Simulation summary

According to HSE06, Be$_3$SeS$_2$ in Cc, No. 9 has a volume per atom of 15.2 Å³/atom. At the r2SCAN+rVV10 level, In$_8$SbP$_7$ in P3m1, No. 156 shows a volume per atom of 26.5 Å³/atom. At the r2SCAN level, HgSnAs2 in I-42d shows a volume per atom of 28.6 Å³/atom. At the r2SCAN+rVV10 level, CdTe shows a volume per atom of 34.8 Å³/atom. Experimentally, CdTe (F-43m) has a volume of 34.01 Å³/atom (diffraction). According to r2SCAN+rVV10, RbKNaAlH2F4 in P42/mmc has a volume per atom of 13.4 Å³/atom. According to r2SCAN, YHfZr$_4$GeNbO$_{16}$ in P$\bar{4}$2m, No. 111 has a volume per atom of 11.3 Å³/atom. At the r2SCAN level, ScAgO$_2$ in Pna2$_1$, No. 33 shows a volume per atom of 15.3 Å³/atom. According to HSE06+D3, WGa$_{10}$O$_{15}$Se$_2$ in Pm, No. 6 has a volume per atom of 11.4 Å³/atom.